tetragonal Co$_5$Fe$_4$Mn [P4/m] by r²SCAN → largest atom-resolved magnetic moment 3.39 μ_B, μ$_{0M}$ 2.42 T, absolute spin polarisation at the Fermi level 58 %, energy by which FM order is favored over the best competing order 139 meV per magnetic atom
cryolite-type CrNa$_3$F$_6$ by HSE (remark: the magnetic order is undecided) → largest atom-resolved magnetic moment 2.42 μ_B, μ$_{0M}$ 0.28 T, energy by which FM order is favored over the best competing order 0.0 meV per magnetic atom
Li5Ni4GaTi2O12 [C2] by r²SCAN → largest atom-resolved magnetic moment 1.61 μ_B, μ$_{0M}$ 0.00 T, energy by which FM order is favored over the best competing order -60 meV per magnetic atom
rhombohedral Mo$_3$HfLu$_4$O$_{14}$ [R-3] by r²SCAN+U (remark: the magnetic order is undecided) → largest atom-resolved magnetic moment 1.12 μ_B, μ$_{0M}$ 0.26 T, energy by which FM order is favored over the best competing order 0.0 meV per magnetic atom
orthorhombic WV$_2$O$_6$ [Pbcn] by r²SCAN+U → largest atom-resolved magnetic moment 1.52 μ_B, μ$_{0M}$ 0.00 T, energy by which FM order is favored over the best competing order -12 meV per magnetic atom; vs observed: WV2O6 (P42/mnm): ordered moment = 0.9 μB (for V, neutron powder diffraction)
L21 SnHfCo$_2$ by r²SCAN → largest atom-resolved magnetic moment 1.23 μ_B, μ$_{0M}$ 0.39 T, absolute spin polarisation at the Fermi level 100 %, energy by which FM order is favored over the best competing order 126 meV per magnetic atom; vs observed: net moment = 0.502 μB/atom (or 2.15 when corrected for impurity phases, extrapolated to 0 K, by SQUID magnetometry, on an arc-melted, annealed sample)
Ba3Fe3NbSi2O14 [P321] by r²SCAN+U (remark: the magnetic order is undecided) → largest atom-resolved magnetic moment 3.81 μ_B, μ$_{0M}$ 0.17 T, energy by which FM order is favored over the best competing order -21 meV per magnetic atom; vs observed: ordered moment = 4.04 μB (for Fe, at 1.5 K, by neutron diffraction, on a powder)
triclinic Mo$_3$TaO$_8$ [P1] by r²SCAN (remark: the magnetic order is undecided) → largest atom-resolved magnetic moment 0.30 μ_B, μ$_{0M}$ 0.00 T, absolute spin polarisation at the Fermi level 0.00 %
CsYMnSe3 [Cmcm] by r²SCAN+rVV10 → largest atom-resolved magnetic moment 4.14 μ_B, μ$_{0M}$ 0.00 T, energy by which FM order is favored over the best competing order -67 meV per magnetic atom
rubidium molybdenum oxide (Rb3MoO4) [Pnma] by r²SCAN+U (remark: the magnetic order is undecided) → largest atom-resolved magnetic moment 0.40 μ_B, μ$_{0M}$ 0.07 T, energy by which FM order is favored over the best competing order 0.0 meV per magnetic atom
tetragonal V$_3$Cd$_2$Cu$_2$AgO$_{12}$ [I4$_1$/a] by r²SCAN (remark: the magnetic order is undecided) → largest atom-resolved magnetic moment 0.68 μ_B, μ$_{0M}$ 0.00 T, energy by which FM order is favored over the best competing order -2 meV per magnetic atom
rhombohedral Rh$_{15}$FeO$_{24}$ [R3] by r²SCAN+U → largest atom-resolved magnetic moment 3.89 μ_B, μ$_{0M}$ 0.00 T, energy by which FM order is favored over the best competing order -5 meV per magnetic atom
tetragonal In$_4$CoCu$_{11}$S$_{16}$ [P-4m2] by r²SCAN+rVV10 (remark: the magnetic order is undecided) → largest atom-resolved magnetic moment 2.15 μ_B, μ$_{0M}$ 0.04 T, absolute spin polarisation at the Fermi level 11 %, energy by which FM order is favored over the best competing order 3 meV per magnetic atom
CaVP4O12 [C2/c] by r²SCAN+U (remark: the magnetic order is undecided) → largest atom-resolved magnetic moment 2.27 μ_B, μ$_{0M}$ 0.15 T, energy by which FM order is favored over the best competing order 0.0 meV per magnetic atom
monoclinic Ga$_2$CoCr [P2$_1$/c] by r²SCAN → largest atom-resolved magnetic moment 3.32 μ_B, μ$_{0M}$ 0.00 T, absolute spin polarisation at the Fermi level 0.00 %, energy by which FM order is favored over the best competing order -70 meV per magnetic atom
tetragonal AlMn$_6$Si [P4/mmm] by r²SCAN → largest atom-resolved magnetic moment 3.55 μ_B, μ$_{0M}$ 0.35 T, absolute spin polarisation at the Fermi level 77 %, energy by which FM order is favored over the best competing order -195 meV per magnetic atom
Mn2NH [I-42d] by r²SCAN → largest atom-resolved magnetic moment 3.17 μ_B, μ$_{0M}$ 0.00 T, absolute spin polarisation at the Fermi level 0.00 %, energy by which FM order is favored over the best competing order -343.8 meV per magnetic atom
orthorhombic TcMoNb$_2$B$_6$ [Amm2] by r²SCAN → largest atom-resolved magnetic moment 0.38 μ_B, μ$_{0M}$ 0.00 T, absolute spin polarisation at the Fermi level 0.00 %, energy by which FM order is favored over the best competing order -11 meV per magnetic atom
hexagonal WTa$_2$EuS$_6$ [P-6] by r²SCAN (remark: the magnetic order is undecided) → largest atom-resolved magnetic moment 6.81 μ_B, μ$_{0M}$ 0.39 T, energy by which FM order is favored over the best competing order 1 meV per magnetic atom
trigonal Bi$_2$Mn$_2$Sr [P-3m1] by HSE → largest atom-resolved magnetic moment 4.54 μ_B, μ$_{0M}$ 0.00 T
Mn11Ge9N20 [I-4] by r²SCAN → largest atom-resolved magnetic moment 3.79 μ_B, μ$_{0M}$ 0.07 T, energy by which FM order is favored over the best competing order -292 meV per magnetic atom
TlSnF6 [R-3] by r²SCAN → largest atom-resolved magnetic moment 0.22 μ_B, μ$_{0M}$ 0.00 T, absolute spin polarisation at the Fermi level 0.00 %, energy by which FM order is favored over the best competing order -26 meV per magnetic atom
triclinic Mn$_5$Zn$_6$Ge$_2$SiN$_{14}$ [P1] by r²SCAN → largest atom-resolved magnetic moment 3.53 μ_B, μ$_{0M}$ 0.00 T, absolute spin polarisation at the Fermi level 0.00 %, energy by which FM order is favored over the best competing order -47 meV per magnetic atom
FeCo4Ni3 [I4/mmm] by r²SCAN → largest atom-resolved magnetic moment 2.97 μ_B, μ$_{0M}$ 1.66 T, absolute spin polarisation at the Fermi level 63 %, energy by which FM order is favored over the best competing order 118 meV per magnetic atom
orthorhombic MnNd$_2$BaSeS$_4$ [Pnma] by r²SCAN (remark: 4f moments left out) → largest atom-resolved magnetic moment 4.19 μ_B, μ$_{0M}$ 0.00 T, energy by which FM order is favored over the best competing order -10 meV per magnetic atom
monoclinic VS$_3$ [P2$_1$/m] by r²SCAN+rVV10 → largest atom-resolved magnetic moment 1.07 μ_B, μ$_{0M}$ 0.00 T, energy by which FM order is favored over the best competing order -36 meV per magnetic atom
tetragonal AlZnIr [I4mm] by HSE → largest atom-resolved magnetic moment 0.09 μ_B, μ$_{0M}$ 0.02 T
orthorhombic NbTi [Cmmm] by r²SCAN (remark: the magnetic order is undecided) → largest atom-resolved magnetic moment 0.49 μ_B, μ$_{0M}$ 0.00 T, absolute spin polarisation at the Fermi level 0.00 %
rhombohedral W$_6$FeO$_{12}$ [R3] by r²SCAN → largest atom-resolved magnetic moment 3.38 μ_B, μ$_{0M}$ 0.00 T, energy by which FM order is favored over the best competing order -2 meV per magnetic atom
cubic ScBaO$_3$ [Pm-3m] by r²SCAN → largest atom-resolved magnetic moment 0.34 μ_B, μ$_{0M}$ 0.16 T, absolute spin polarisation at the Fermi level 100 %, energy by which FM order is favored over the best competing order 24 meV per magnetic atom
tetragonal ReAlO$_4$ [I-4m2] by r²SCAN → largest atom-resolved magnetic moment 0.75 μ_B, μ$_{0M}$ 0.00 T, absolute spin polarisation at the Fermi level 0.00 %, energy by which FM order is favored over the best competing order -6 meV per magnetic atom
monoclinic NiVP$_2$O$_8$ [P2$_1$/m] by r²SCAN+U → largest atom-resolved magnetic moment 1.71 μ_B, μ$_{0M}$ 0.00 T, energy by which FM order is favored over the best competing order -6 meV per magnetic atom